Simulation summary

Calculations on InP (P63/mmc) with DFT-PBE yield a V/N of 21.6 Å3/atom. In experiments on InP (F-43m), the volume is 25.27 Å³/atom (diffraction).
With ADP (force field), we obtain for Nb (Im-3m, #229) a V/N of 17.7 Å3/atom. Experiment gives it a volume of 18.56 Å³/atom (diffraction).
With DFT-PBE, we obtain for antifluorite Mg2Pb a V/N of 27.7 Å3/atom. As measured, it has a volume of 26.38 Å³/atom (293 K, diffraction).
Calculations on Ge2Si3 (C2/m) with DFT-PBE yield a V/N of 21.7 Å3/atom.
With DFT-PBEsol, we obtain for Pt2Ga3 (P-3m1, #164) a V/N of 16.3 Å3/atom. In the lab, it shows a volume of 15.95 Å³/atom (diffraction).
Calculations on AlGaAs2 (Cm) with GFN1-xTB (tight binding) yield a V/N of 22.8 Å3/atom.
With EAM (force field), we obtain for Co3AlFe2 (P-3m1, #164) a V/N of 11.9 Å3/atom.
Calculations on NiRuSi4 (P4/mmm, #123) with PET-OMat-S (machine-learned potential) yield a V/N of 14.3 Å3/atom.
With rev-vdW-DF2, we obtain for SeS3 (Im-3m) a V/N of 18.8 Å3/atom.
With DFT-PBE, we obtain for ferroelectric LiTaO3 (R3c) a V/N of 10.8 Å3/atom. Measurements on it find a volume of 10.57 Å³/atom (293 K, diffraction).
With MACE-MPA-0 (machine-learned potential), we obtain for NaO3I (P213, #198) a V/N of 16.6 Å3/atom. Experiment gives NaO3I (Pna21) a volume of 14.94 Å³/atom (diffraction).
With DFT (LDA), we obtain for SnGeSe2 (Pmc21) a V/N of 23.7 Å3/atom.
Calculations on FeRu3Zn2Ge2 (I4mm, #107) with DFT-PBE yield a V/N of 13.7 Å3/atom.
With DFT-r2SCAN, we obtain for BaSr5GaBiO2 (P4/mmm, #123) a V/N of 27.9 Å3/atom.
With DFT-PBEsol, we obtain for MoAs (P63/mmc, #194) a V/N of 15.8 Å3/atom.
With DFT-PBEsol, we obtain for TiSnS4 (Imma, #74) a V/N of 21.1 Å3/atom.
With SevenNet-l3i5 (machine-learned potential), we obtain for La4Y2O9 (C2/m) a V/N of 15.8 Å3/atom.
With DFT-PBE, we obtain for Cd4Se2STe (Pmm2, #25) a V/N of 30.3 Å3/atom.
With MACE-MPA-0+D3(BJ) (machine-learned potential), we obtain for Mg5ZnO6 (P-4m2, #115) a V/N of 14.6 Å3/atom.
With EAM (force field), we obtain for Fe (Fm-3m, #225) a V/N of 12.2 Å3/atom. In experiments on Fe (Fm-3m), the volume is 11.58 Å³/atom (diffraction).
Calculations on Cu3VSeS3 (R3m) with DFT-PBEsol yield a V/N of 19.3 Å3/atom.
Calculations on VSn2S2Se4 (C2/m, #12) with PBE+D3(BJ) yield a V/N of 22.4 Å3/atom.
Calculations on cubic BaZrO3 (Pm-3m) with DFT-r2SCAN yield a V/N of 14.9 Å3/atom. As measured, it has a volume of 14.73 Å³/atom (diffraction).
With DFT-PBE, we obtain for Ti3Co3SiGe2 (P-6) a V/N of 13.5 Å3/atom.
With DFT-PBE, we obtain for K3GaP2 (C2/c, #15) a V/N of 37.8 Å3/atom.
Calculations on ordered Cs0.25K0.75 (P4/mmm, #123) with PET-MAD-S 1.6 (machine-learned potential) yield a V/N of 84.0 Å3/atom.
With DFT-PBEsol, we obtain for Heusler LuAu2In a V/N of 19.7 Å3/atom. When it is measured, the volume is 19.84 Å³/atom (diffraction).
Calculations on CdMg3SeTe3 (Pmm2) with PET-MAD-S 1.6 (machine-learned potential) yield a V/N of 32.2 Å3/atom.
Calculations on PdTe2 (Pa-3, #205) with DFT-PBE yield a V/N of 24.9 Å3/atom. When PdTe2 (P-3m1) is measured, the volume is 23.90 Å³/atom (113 K, diffraction).
Calculations on ScSb3SeTe5 (Cm, #8) with SevenNet-0+D3(BJ) (machine-learned potential) yield a V/N of 28.6 Å3/atom.
With vdW-DF-cx, we obtain for Sr (Fm-3m) a V/N of 47.8 Å3/atom. Experiment gives Sr (Fm-3m) a volume of 56.32 Å³/atom (diffraction).
Calculations on Ti3Co3Si2Ge (P-6) with DFT-PBEsol yield a V/N of 12.8 Å3/atom.